At the DFT-HSE06 level, the (10-10) surface of Y3PtIn5 [P-62m] (6.4 Å film) (remark: doubtful: it includes the strain energy of another functional's geometry) shows a surface energy γ of 1.1 J m-2. According to r2SCAN+rVV10, the (11-20) surface of CaAlSiH [P3m1] (8.2 Å film) has a valence band maximum below the vacuum level of 4.3 eV. At the DFT-HSE06 level, the (10-11) surface of Ti2Ta [P6/mmm] (4.5 Å film) (remark: doubtful: it includes the strain energy of another functional's geometry) shows a surface energy γ of 2.3 J m-2. According to DFT-HSE06, ordered GeSe0.25Te0.5S0.25 [Cm] (remark: doubtful) has a strong-absorption onset (α = 10 μm⁻¹) of 1.071 eV, a reflectance (589 nm) of 67.72 %, a 589 nm refractive index of 5.832, an extinction coefficient k at 589 nm of 5.059, a 193 nm refractive index of 1.340 and an extinction coefficient k at 193 nm of 2.315. At the WC level, the (0 1 0) surface of Ag2Cr2SiS6 [C2/m] (15.4 Å film) (remark: not the ground state) shows a net magnetic moment μ of 0.5 μ_B/atom. At the DFT-PBEsol level, a thin film exposing the (010) face of Li2TlCl3 (about 8 Å thick (on the ordered crystal's own axes), with In for the outermost Tl) shows an EA of 3.1 eV. According to DFT-r2SCAN, a neutral Mg vacancy (site 1 of 3) in Mg3CdZn2Te6 [Cm] (36-atom cell, from the pure elements) has a ΔE_f of 4.1 eV. According to DFT-HSE06, Mg4ZnNi3O8 [P-6m2] has a heat of formation of -2.0 eV/atom. According to DFT-HSE06, ThCl4 [I41/a] has a mean atomic volume of 28 Å^3/atom. In experiments on ThCl4 (I41/amd), the volume is 26.88 Å³/atom (diffraction). According to DFT-HSE06, the (11-20) surface of NaGaSi [P63/mmc] (6.1 Å film) (remark: doubtful: the gap is so narrow that the bands may be crossed or inverted) has a calculated minimum direct band gap of 0.390 eV. According to DFT-PBEsol, Zr2Sn [I4/mcm] has a second-order elastic constant C33 of 228.0 GPa, a second-order elastic constant C44 of 92.93 GPa, a polycrystalline Poisson's ratio ν (Hill average) of 0.238, a polycrystalline longitudinal sound velocity of 5.250 km/s, a transverse wave speed c_T in a polycrystalline solid of 3.079 km/s and a Θ_D (elastic) of 361.7 K. According to HISS, the (001) surface of CuBiO3 [P21/c] (4.2 Å film) has a calculated electronic band gap of 2.6 eV. According to r2SCAN+SOC, the (10-10) surface of TaCrAlC [P6_3mc] (5.1 Å film) (remark: doubtful: the reference from which the result counts may be unsound) has a surface energy γ of 2.3 J m-2. At the DFT (LDA) level, Sr3FeCu2O9 [P-3] shows a N(E) within ~0.4 eV of E_F of 0.614 states/eV per atom, a spin polarization ratio near the Fermi energy of -14.80 % and a maximum site-projected spin moment of 2.341 μB. According to DFT (LDA), Ni substituting for Au (14-fold site) in Mg2Au3Ag3 [Immm] (1 in 12) has a N(E) within ~0.4 eV of E_F of 0.302 states/eV per atom. According to DFT-HSE06, the (11-20) surface of NbCu2 [P6/mmm] (10.6 Å film) has a calculated electronic band gap of 0.0 eV.